SnGa₆Pd₈Ge in R3, +0.5% biaxial strain in the (0001) plane by r2SCAN meta-GGA → volume 15 Å^3/atom
Ga₂B₄N₃P₃ in P3m1 by GAM → N(E) within ~0.4 eV of E_F 0.121 states/eV per atom
SnW₅ in Cmmm by SCAN (remark: doubtful: it includes the strain energy of another functional's geometry) → ΔE_f 0.4 eV per atom
Ti2N2S in Cmc21, -1% uniaxial strain along [001] by SevenNet-l3i5 (machine-learned potential) → volume 18 Å^3/atom
GaMgF₅ in P1̄ by AM05 (remark: without LO-TO splitting) → top zone-centre optical mode 859 cm-1
Ti₂VSiC₄ in P3m1 by PET-OMat-S (machine-learned potential) → volume 12 Å^3/atom
Ni₃PtCo₂ in P3m1 by WC → ΔE_f 0.1 eV per atom
Si2C3 in C2/m, +2% uniaxial strain along [100] by r2SCAN meta-GGA → volume 10 Å^3/atom
Mn₂N (dimanganese nitride) in Pnnm by MS2 → N(E) within ~0.2 eV of E_F 0.543 states/eV per atom, spin polarization around the Fermi energy -14.55 %, largest on-site spin moment 2.418 μ_B; vs measured: Mn2N (orthorhombic, Pbcn): ordered moment 1.6 μB (for Mn, 120 K)
A15 V3Ir in Pm-3n by PET-MAD-S 1.6 (machine-learned potential) → volume 13 Å^3/atom; vs measured: volume 13.70 Å³/atom (diffraction)
AgAlO₂ (silver aluminum oxide) in I4̄2d by HSE06 hybrid DFT → theoretical lowest direct band-gap energy E_dir 2.643 eV
Al₄CuNi in C2/m by DFT (PBEsol) → ΔE_f -0.2 eV per atom
AlFeCu₂O₄ in P312 by r2SCAN meta-GGA (remark: doubtful) → largest on-site spin moment 4.084 μ_B
CuIrSc₂ in Fm3̄m by DFT (PBEsol) → N(E) within ~0.2 eV of E_F 0.587 states/eV per atom, mean magnitude of the group velocity on the Fermi surface 4.842 10⁵ m/s, G_Hill 48.71 GPa, polycrystalline Young's modulus (Hill) 130.7 GPa, c11 179.7 GPa, c12 116.9 GPa
Mo₆PbC₃Ge₄ in R3m by vdW-DF2 → N(E) within ~0.4 eV of E_F 0.747 states/eV per atom
InCuNi in Imma, at 4.5 GPa by DFT (PBEsol) → volume 14 Å^3/atom
AmOBr, sheet by PBEsol+U → EA 4.8 eV
Tl2PbMo2O8 in R-3m by revTPSS (remark: doubtful) → effective mass of electrons 1.75 m_e
Au₂Pt₉Mn in P4/mmm, -0.75% biaxial strain in the (100) plane by DFT (PBEsol) → volume 15 Å^3/atom
HfBe₂ in P6/mmm by HSE06 hybrid DFT → volume 13 Å^3/atom
NbWCd₂N₄ in P6̄m2 by r2SCAN meta-GGA → theoretical band gap 0.0 eV
MoGa2 in P6222 by PET-OMAD-S (machine-learned potential) → bulk modulus B_0 109 GPa
CdAsI in P2₁/m, -3% biaxial strain in the (001) plane by rVV10 → N(E) within ~0.2 eV of E_F 0.172 states/eV per atom, elastic strain energy 7.967 meV/atom, mean in-plane stress (negative in compression) -1.261 GPa
Ca3AsBrCl2 in P4/mmm by HSE06 hybrid DFT → ΔE_f -2.1 eV per atom